DFT results

[GGA-PBEsol] Sn2In2Ag3 (I4mm, no. 107), (001)-plane biaxial strain: -1%: length of lattice vector a = 3.328 Å, c-axis lattice parameter = 27.08 Å, mass density = 8.754 g/cm^3, mean nearest-neighbour (NN) spacing = 2.971 Å, minimum first-shell distance around Ag = 2.820 Å, maximum first-shell Ag–neighbour separation r_max = 3.723 Å
[DFT-LDA] RhCo (P4/nmm, no. 129): wavenumber of the lowest-lying optical phonon at the Brillouin zone centre (negative if imaginary) = 153.8 cm^-1
[HSE] TiGeO4 (I-4m2): calculated Eg = 4.02 eV
[PET-OMAD-S (machine-learned potential)] Al5InP2As4 (P3m1, no. 156) (remark: without LO-TO splitting): highest Γ-point phonon frequency = 440 cm^-1
[BEEF-vdW] Al6Te7Se (Pm) (remark: doubtful: the average over energy may be far from the value at the Fermi level itself, and can even change the other way): mean density of states in a window of roughly ±0.4 eV centred on EF = 0.192 states/eV per atom
[mBJ] AgCuAl2O4 (P-6m2, no. 187) (remark: doubtful): mh* (harmonic average over directions) = 6.830 m_e
[GGA-PBEsol] Ag2O3 (Fdd2), +2% biaxial strain in the (100) plane: cell volume per atom = 12.6 A^3/atom [experimental value: unstrained Ag2O3 (Fdd2): volume = 12.36 Å³/atom (diffraction)]
[GGA-PBEsol] Pt2Ge3Se5 (R-3m, no. 166), P = 3 GPa: cell volume per atom = 18.8 A^3/atom
[r²SCAN] CdHg2O3 (Cmc21, no. 36): wavenumber of the lowest-lying optical phonon at the Brillouin zone centre (negative if imaginary) = 31.43 cm^-1
[GGA-PBEsol] In5AgLa (P4/mmm, no. 123) (remark: without LO-TO splitting): highest Γ-point phonon frequency = 158 cm^-1
[PET-OMat-S (machine-learned potential)] Al3Cr4Ta (P4/mmm, no. 123): cell volume per atom = 14.3 A^3/atom
[rVV10] C14H16N2O6 (P-1, no. 2): cell volume per atom = 8.5 A^3/atom [experimental value: volume = 9.51 Å³/atom (298 K, diffraction)]